Calculated properties

pyrochlore Bi₂Sn₂O₇ by WC -> mean electron effective mass 0.39 electron masses
ordered Ga₀.₇₅Al₀.₂₅Sb [Cm], ε_biax = -1.2% in the (001) plane by r²SCAN -> theoretical band gap 0.59 eV
Pd₃Au₃Sn₂ intermetallic [Pmm2], pressure: 8 GPa by GGA-PBE -> density of states within about 0.2 eV of the Fermi level 0.367 states/eV per atom
titanium iron germanide (TiFe₆Ge₆) [P6/mmm] by PET-OMat-S (machine-learned potential) -> volume 13.5 Å³ per atom [lab value: volume = 13.37 Å³/atom (diffraction)]
WAl5 [P6322] by r²SCAN -> density 5.854 g/cm³, mean distance to the nearest neighbour 2.735 Å, lattice constant a 4.865 Å, lattice constant c 8.823 Å, mean distance from the W site to its 12 nearest neighbours 2.770 Å [lab value: WAl5 (δ, hexagonal MoAl5-type): density = 5.71 g/cm³ (X-ray)]
FeCoPtNi₅ intermetallic [P4/mmm] by PET-OMat-S (machine-learned potential) -> formation energy -0.06 eV per atom
CrBO3 [R-3c], spins alternating (0001) planes by PBE+U -> net magnetic moment 0.00 μB per atom
RhPtAl₂ intermetallic [P4/mmm], ε_biax = -0.75% in the (001) plane by r²SCAN -> volume 13.7 Å³ per atom
ordered MgGe₀.₅Si₀.₅O₃ [R3] by GGA-PBEsol -> hole mass (harmonic mean over directions) 2.250 m_e, shear modulus (Hill average) 111.6 GPa, Young's modulus (Hill average) 279.9 GPa, elastic constant C11 395.6 GPa, elastic constant C12 144.2 GPa
ordered ZnSe₀.₅Te₀.₂₅S₀.₂₅ [Pmm2] by SevenNet-0 (machine-learned potential) -> energy relative to the I-42m order 0.641 meV/atom
ordered Ge₀.₁Si₀.₉ [I-4m2], uniaxial strain ∥ [100]: +1.6% by GFN1-xTB (tight binding) -> theoretical smallest direct gap 0.364 eV
YFe₂Al₁₀ intermetallic [Cmcm] by GGA-PBE -> largest spin moment on one atom 0.000 μB
SnHfSi₂O₈ [P3m1] by MACE-MPA-0+D3(BJ) (machine-learned potential) -> formation energy -2.52 eV per atom
zinc hafnium tin oxide (Zn₂HfSnO₆) [R3], ε_biax = +1% in the (0001) plane by GGA-PBEsol -> theoretical band gap 2.59 eV
cubic SrTiO3 [Pm-3m], +2% biaxial strain in the (001) plane by PET-MAD-S 1.6 (machine-learned potential) -> energy relative to the unstrained cell 10.28 meV/atom, mean in-plane stress, positive in tension 6.677 GPa
ordered Ge₀.₂₅Si₀.₇₅ [P3m1], ε_biax = +3% in the (0001) plane by HSE06@PBE -> theoretical smallest direct gap 0.636 eV